## SiH4 [I-43m]
HSE06+BSE results
binding energy of the lowest zero-momentum exciton: 1.940 eV
lowest optically allowed excitonic transition energy: 6.405 eV
n_BSE(589 nm): 1.716

## CaGeO3 perovskite [Pnma], -2.25% biaxial strain in the (100) plane, other dimensions held
DFT (PBEsol) results
ΔE vs. the undeformed cell: 15.62 meV atom⁻¹
mean in-plane stress σ∥ (positive = tensile): -11.30 GPa

## RhSbO4 [Cmmm]
DFT (PBEsol) results
DOS within ~0.2 eV of EF: 0.162 states/eV per atom
orientation-averaged ρλ product: 47.23 10⁻¹⁶ Ω m²

## Ga2Al2PAs3 [R3m], keeping the In2Al2PAs3 lattice
r2SCAN meta-GGA results
calculated energy gap: 0.9 eV

## BeCdSi2As4 [I-4], -2.25% uniaxial deformation along [001], cell otherwise fixed
TPSSh results
calculated lowest direct bandgap: 1.755 eV
ΔE vs. the undeformed cell: 4.047 meV atom⁻¹
uniaxial tensile stress (negative in compression): -2.615 GPa

## Pd2AgSn [P4/mmm], keeping the Au2AgSn lattice
r2SCAN meta-GGA results
mean nearest-neighbor separation: 2.857 Å
mean distance between the palladium site and the 10 closest atoms: 2.949 Å

## Ga6N2Sb3As [P1]
r2SCAN meta-GGA results
average volume per atom: 21 Å3/atom

## NiSe2 [P-3m1], +2.4% biaxial strain in the (0001) plane
r2SCAN+D3(BJ) results
average volume per atom: 18 Å3/atom
experiment: unstrained NiSe2 (Pa-3): volume = 17.67 Å³/atom (diffraction)

## LaNiZnAl [R3m]
DFT (PBEsol) results
Debye temperature from elastic constants: 275.1 K

## YLu3B4 [Cm]
r2SCAN+D3(BJ) results
average volume per atom: 17 Å3/atom

## RbMgSb [P4/nmm], under an applied pressure of 1.5 GPa
DFT-LDA results
remark: without LO-TO splitting
highest Γ-point phonon frequency: 274 1/cm

## LaAu2Si2 [I4/mmm]
WC results
formation enthalpy: -0.7 eV per atom

## Sr2TiGeO6 [Fm-3m]
M06-2X results
calculated energy gap: 8.0 eV

## A15 V3Au, (001) biaxial strain, ε = -2.4%
HSE06 hybrid DFT results
remark: doubtful: the average over energy may be far from the value at the Fermi level itself, and can even change the other way
DOS within ~0.2 eV of EF: 0.773 states/eV per atom

## MgLuScIn [F-43m]
rev-vdW-DF2 results
average volume per atom: 23 Å3/atom

## Ag2ScGaSe2Te2 [C2]
DFT-LDA results
remark: doubtful: it includes the strain energy of another functional's geometry
formation enthalpy: -0.5 eV per atom

## CaZrSb2 [R3m]
MACE-MPA-0 (machine-learned potential) results
remark: without LO-TO splitting
highest Γ-point phonon frequency: 174 1/cm

## NaKZnS2 [P3m1]
DFT (PBEsol) results
calculated lowest direct bandgap: 0.327 eV

## Pt5Li [P4/mmm]
HSEsol results
average volume per atom: 14 Å3/atom

## NiCo2Cd3 [P4/mmm], on the lattice of NiCo2Al3
PBEsol+SOC results
DOS within ~0.2 eV of EF: 0.959 states/eV per atom
highest spin magnetic moment among all atomic sites: 0.240 Bohr magnetons
maximum absolute site-resolved orbital moment m_orb: 0.010 Bohr magnetons

## CaTiF6 [Fm-3m]
r2SCAN meta-GGA results
total (electronic + ionic) dielectric constant: 6

## Rb2Sc2F4BrCl3 [I4mm]
HSE06 hybrid DFT results
average volume per atom: 24 Å3/atom

## Zn3Ag [Cmmm]
HSE06 hybrid DFT results
average volume per atom: 15 Å3/atom

## Cd2In3AlO8 [R-3m]
DFT (PBEsol) results
calculated energy gap: 1.2 eV

## Nb4N5 [I4/m], +0.75% [100] uniaxial strain
r2SCAN meta-GGA results
remark: without LO-TO splitting
highest Γ-point phonon frequency: 655 1/cm

## YSc3Al4Pb4 [Cm]
r2SCAN meta-GGA results
mean distance between the lead site and the 9 closest atoms: 3.053 Å

## Lu2AsO2 [I4/mmm]
DFT-LDA results
formation enthalpy: -2.9 eV per atom

## ScCo2Sn [Fm-3m]
PBEsol+DMFT results
maximum dynamically screened moment of a d shell in the paramagnetic state: 0.494 Bohr magnetons
largest equal-time local magnetic moment of any d shell: 1.436 Bohr magnetons
ratio of the quasiparticle effective mass to the band mass: 2.076

## Ba4SeS2Te [Pmmm]
rev-vdW-DF2 results
average volume per atom: 37 Å3/atom

## Zr2PtCuAl4 [Amm2]
HSE06 hybrid DFT results
remark: doubtful: it includes the strain energy of another functional's geometry
formation enthalpy: -0.7 eV per atom

## RbMgH2F [P4/mmm], +0.75% [110] uniaxial strain
DFT (PBEsol) results
remark: without LO-TO splitting
highest Γ-point phonon frequency: 1082 1/cm

## ZrRh3B [Pm-3m]
DFT (PBEsol) results
formation enthalpy: -0.8 eV per atom